Calculated properties

- dinickel orthosilicate spinel, -1.6% equibiaxial strain in (110): DFT (r2SCAN) volume 9.1 Å³ per atom [measured: unstrained Ni2SiO4 (Fd-3m): volume 9.30 Å³/atom (296 K, diffraction)]
- Ca2ZnO3 (Immm): DFT (PBEsol) volume 12.2 Å³ per atom
- Al5Sn (No. 65): DFT (PBEsol) volume 18.0 Å³ per atom
- purple plague (AuAl2) (Fm-3m): r2SCAN-L volume 18.2 Å³ per atom [measured: volume 18.00 Å³/atom (diffraction)]
- RbScO2 (P4/nmm), at 3 GPa: DFT-LDA volume 15.9 Å³ per atom [measured: RbScO2 (P63/mmc) at ambient pressure: volume 14.63 Å³/atom (diffraction)]
- perovskite Ti3AlC, +0.75% [110] uniaxial strain: SCAN volume 14.5 Å³ per atom
- gallium monophosphide (GaP) (No. 187): DFT (r2SCAN) volume 17.4 Å³ per atom [measured: GaP (F-43m): volume 20.24 Å³/atom (diffraction)]
- titanium disulphide (TiS2) (No. 136), external pressure of 4 GPa: DFT-LDA volume 17.7 Å³ per atom [measured: TiS2 (C2/m) at ambient pressure: volume 39.12 Å³/atom (diffraction)]